Calculated properties

In₄GaP₃As₂ (Imm2) | PBEsol (remark: doubtful: the gap is so narrow that the bands may be crossed or inverted) | theoretical band gap 0.14 eV
SbAsTe₃ (Pnma), 2D sheet, 2 layers | sX-LDA | theoretical band gap 0.81 eV
AgInSbS₄ (Imma) | BEEF-vdW | theoretical band gap 0.00 eV
AgAuC₂N₂S₂ (Cc) | HSE06 | theoretical band gap 3.90 eV
(010)-oriented La₅FeAg₂ surface (Pbam), 6.1 Å film | PBEsol+DMFT | theoretical band gap 0.00 eV
(101̄0)-oriented HfZr₂C₃ surface (P3̄m1), 8.5 Å film | r2SCAN+rVV10+SOC | theoretical band gap 0.00 eV
(112̄0)-oriented RbMgCrBr₆ surface (P312), 10.0 Å film | HISS | theoretical band gap 2.83 eV
RbLaS2 (R-3m), (11-20) surface, 8.5 Å film | SCAN+rVV10 | theoretical band gap 2.93 eV; vs experiment: RbLaS2 (R-3m): band gap 3.84 eV (doped, band edge in photoluminescence excitation)
Z-phase TaCrN (P4/nmm) | PBEsol | theoretical band gap 0.00 eV
Sn₃PtS₈ (P2/m) | r2SCAN+D3(BJ) | theoretical band gap 1.72 eV
ordered Zr₀.₅Ti₂.₅Sn (Pmm2) | r2SCAN | theoretical band gap 0.00 eV
Cd₄Zn₂Se₃STe₂ (Cm) | HSE06 | theoretical band gap 0.73 eV
Zr3S2Se4 (C2/m), sheet, 1 layer | HSE06+D3(BJ) | theoretical band gap 1.34 eV
(112̄0)-oriented ZnHfN₂ surface (R3̄m), 8.3 Å film | HSE06 | theoretical band gap 2.37 eV
(110)-oriented Fe₂Co surface (I4/mmm), 4.0 Å film | HSE12s | theoretical band gap 0.00 eV
(001)-oriented YBiO₄ surface (P2/c), 10.9 Å film | HSE06 | theoretical band gap 2.70 eV
B1 CaPo | r2SCAN+D4 | theoretical band gap 1.77 eV
(112̄0)-oriented Rb₂KAt₃ surface (P3̄m1), 10.4 Å film | HISS | theoretical band gap 3.97 eV
TaMo2C (P63/mmc), (11-20) surface, 7.5 Å film | HSE03 | theoretical band gap 0.00 eV
(110)-oriented Mg₈La surface (I4/mmm), 6.8 Å film | HSE06 | theoretical band gap 0.00 eV
Ni₃SnSe₄ (Amm2) | r2SCAN | theoretical band gap 0.00 eV
(112̄0)-oriented Hf₂N₂Se surface (P6₃/mmc), 3.6 Å film | HISS | theoretical band gap 2.63 eV
Ca₂AlTaO₆ (P2₁/c) | HSE06 | theoretical band gap 5.91 eV
TiRh2 (Pnma), (010) surface, 8.2 Å film | HSE06 | theoretical band gap 0.00 eV
(110)-oriented Ti₃Nb₂Ru₅ surface (P2/m), 5.6 Å film | HSE06 | theoretical band gap 0.00 eV
(112̄0)-oriented ScTlGeBr₆ surface (P312), 7.0 Å film | PBEsol | theoretical band gap 2.76 eV
InFe₂Co₉N₃ (P3̄m1) | PBEsol | theoretical band gap 0.00 eV
(001)-oriented SrAuSn₂ surface (Cmcm), 9.3 Å film | r2SCAN | theoretical band gap 0.00 eV
SbSeCl (P3m1) | r2SCAN+D3(BJ) | theoretical band gap 1.15 eV
AgCu₂Al₂ (P4/mbm) | PBEsol+D3 | theoretical band gap 0.00 eV
TiCu₂ (Cmcm) | HSE06 | theoretical band gap 0.00 eV
AlB₄P₃Sb₂ (R3m) | HSE06 | theoretical band gap 0.88 eV